First-principles data

SrAgPO$_4$ in Cmcm
functional: GGA-PBEsol
V/N: 13.9 Å^3/atom

sodium selenide in P-3m1
functional: vdW-DF-cx
V/N: 27.5 Å^3/atom
experiment: Na2Se (Fm-3m): volume = 26.31 Å³/atom (diffraction)

SrMgS$_2$O$_8$ in P-3m1
functional: GGA-PBEsol
V/N: 13.1 Å^3/atom

Sb$_3$GaPAs$_3$ in R3m
functional: GGA-PBEsol
V/N: 30.3 Å^3/atom